DFT results

Calculations on trigonal CaI$_6$RhTl (P312) with r²SCAN yield a V/N of 41.1 Å³ per atom. Calculations on Mg2SeTe (R3m) (-1.2% biaxial strain in the (0001) plane) with vdW-DF-cx yield a V/N of 30.2 Å³ per atom. Calculations on tetragonal MgTiZn$_6$ (P4/mmm) with r²SCAN yield a V/N of 15.1 Å³ per atom. With PET-MAD-S 1.6 (machine-learned potential), we obtain for 3C-CSi (+0.5% biaxial strain in the (110) plane) a V/N of 10.4 Å³ per atom. Measurements on unstrained CSi (F-43m) find a volume of 10.35 Å³/atom (diffraction). Calculations on tetragonal C$_3$Y$_2$Zr (I4/mmm) with MACE-MPA-0 (machine-learned potential) yield a V/N of 15.4 Å³ per atom. With PBEsol, we obtain for monoclinic AsRuSe (P2$_1$/c) a V/N of 17.3 Å³ per atom. Calculations on WNi2 (Immm) (+1% biaxial strain in the (001) plane) with PBEsol yield a V/N of 12.2 Å³ per atom. Calculations on tetragonal La$_2$NiP$_2$ (I4/mmm) with r2SCAN-L yield a V/N of 24.7 Å³ per atom.